- fluorite-type NbH₂ (Fm-3m), uniaxial strain ∥ [001]: +2.4%: PET-OMat-S (machine-learned potential) volume 8.1 Å³ per atom [lab value: unstrained NbH2 (Fm-3m): volume 7.92 Å³/atom (diffraction)]
- O3-NaRhO₂, -1.5% equibiaxial strain in (0001): PET-OMat-S (machine-learned potential) volume 10.9 Å³ per atom [lab value: unstrained NaRhO2 (R-3m): volume 10.75 Å³/atom (diffraction)]
- D022 TiAl3 (I4/mmm): PET-OMat-S (machine-learned potential) volume 15.8 Å³ per atom
- zinc-blende GaAs (F-43m), at 6 GPa: GGA-PBE volume 22.2 Å³ per atom [lab value: GaAs (F-43m) at ambient pressure: volume 22.59 Å³/atom (diffraction)]